Simulation summary

V2TlS2 (space group I4/mmm) / GGA-PBEsol (remark: without LO-TO splitting) / highest Γ-point phonon frequency: 434 cm⁻¹
rock-salt CNb, under uniaxial strain of +2.4% in the [110] direction / PET-OMAD-S (machine-learned potential) / volume: 11.1 Å³/atom; vs measured: unstrained CNb (Fm-3m): volume 11.16 Å³/atom (diffraction)
orthorhombic AlAsInP (space group Pmm2), (001) biaxial strain, ε = -1% / PBEsol+D3(BJ) / reciprocal of the direction-averaged inverse hole effective mass: 0.176 m_e
cubic NbRu₂Ta (space group Fm3̄m) / GGA-PBEsol / E_form: -0.20 eV/atom
zinc-blende GeSn, (001) biaxial strain, ε = +3% / GGA-PBEsol / N(E) within ~0.2 eV of E_F: 0.071 states/eV per atom / G_H: 29.34 GPa / Hill-averaged Young's modulus: 72.43 GPa / energy difference ΔE with respect to the unstrained lattice: 11.69 meV per atom / avg. in-plane stress (+ = tension): 2.100 GPa / ν_VRH: 0.234
cubic TaW₇ (space group Im3̄m) / GGA-PBEsol (remark: doubtful) / electron-phonon mass enhancement parameter λ: 0.212
rock-salt AsSc / GGA-PBE / ν_VRH: 0.240 / isotropic aggregate V_P: 5.727 km s⁻¹ / aggregate shear-wave velocity V_S: 3.351 km s⁻¹ / elastic Debye temperature θ_D: 403.5 K
tetragonal Cd₂Ge₂Sr (space group I4/mmm) / GGA-PBEsol / volume: 23.3 Å³/atom; vs measured: volume 24.18 Å³/atom (diffraction)
monoclinic AsMg₃Sb (space group C2/m) / PET-OMAD-S (machine-learned potential) / bulk modulus K: 48 GPa
tetragonal BeS₂Zn (space group P4̄m2) / GLLB-SC / reciprocal of the direction-averaged inverse hole effective mass: 0.476 m_e
trigonal AlN₂Sc (space group P3m1), (0001) biaxial strain, ε = -1.2% / PET-OMAD-S (machine-learned potential) / average lattice thermal conductivity at 300 K: 78.24 W m-1 K-1 / basal-plane (⊥ c) lattice thermal conductivity at T = 300 K: 85.24 W m-1 K-1 / c-axis lattice thermal conductivity at 300 K: 64.22 W m-1 K-1 / average κ_L at 300 K (isotopically pure): 78.29 W m-1 K-1
B3 BeS, [111] axis strained by +3%, remaining dimensions unchanged / PET-OMAD-S (machine-learned potential) / lowest optical phonon frequency at Γ (imaginary shown as negative): 535.2 cm⁻¹
Ti2VCN2 (space group I4/mmm) / LDA / volume: 9.0 Å³/atom
rhombohedral Ta₂W₃ (space group R3̄m) / GGA-PBEsol / E_form: -0.12 eV/atom
AlH3 (space group R-3c), at 6 GPa / PET-OMAD-S (machine-learned potential) / G_H: 48.92 GPa / Hill-averaged Young's modulus: 116.4 GPa / C11: 119.6 GPa / C12: 19.88 GPa / C13: 40.52 GPa / C33: 123.2 GPa
RuSe2 (space group Pnnm) / PET-OMAD-S (machine-learned potential) (remark: without LO-TO splitting) / highest Γ-point phonon frequency: 275 cm⁻¹